HfCoSi [#62], (001) surface plane, 3.5 Å film | PBEsol | work function φ 3.72 eV
FeTaNbO6 [#8] | MACE-MPA-0 (machine-learned potential) | aggregate shear-wave velocity V_S 2.731 km s⁻¹ | elastic Debye temperature θ_D 386.8 K
D019 Fe3Ga, Ag dopant on a Fe site, 8.33% Ag | PBEsol | cell parameter a 5.153 Å | unit-cell edge length c 4.159 Å | average of the 12 shortest interatomic distances from the doping site 2.595 Å | relative variation of the volume per atom 3.761 %
Zr3TiWSi3 [#188] | revTPSS | N(E) within ~0.4 eV of E_F 0.604 states/eV per atom
Ca2GeP2 [#36], (100) surface plane, 5.7 Å film | PBEsol | work function φ 3.36 eV
Sr2MgBi2 [#36], (110) surface plane, 9.4 Å film | PBEsol | ionization potential (IP) 3.12 eV
Hf6In2S [#225], (111) surface plane, 21.0 Å film | r²SCAN | work function φ 4.02 eV
Mn3Ga4 [#166], (10-11) surface plane, 3.5 Å film | r2SCAN+rVV10 | work function φ 4.15 eV
Ca2Pd3 [#64], (110) surface plane, 7.0 Å film | HSE06 (remark: doubtful: it includes the strain energy of another functional's geometry) | surface energy 1.07 J/m²
eta-carbide Nb3Cr3C, Hf dopant on a Nb site, 1 in 12 | PET-OMat-S (machine-learned potential) | energy of substitution -0.24 eV
2H β-CuCNS, I dopant on a S site, 1 in 8 | GW (G0W0@r2SCAN) | theoretical maximum bandgap in the neighbourhood of the Fermi energy 1.831 eV | theoretical E_LUMO − E_HOMO 1.301 eV; vs experiment: undoped CuCNS (P63mc): band gap 3.6 eV
Hf3IrAl3Si2 [P-62m] | optB88-vdW (remark: doubtful: it includes the strain energy of another functional's geometry) | E_form -0.68 eV per atom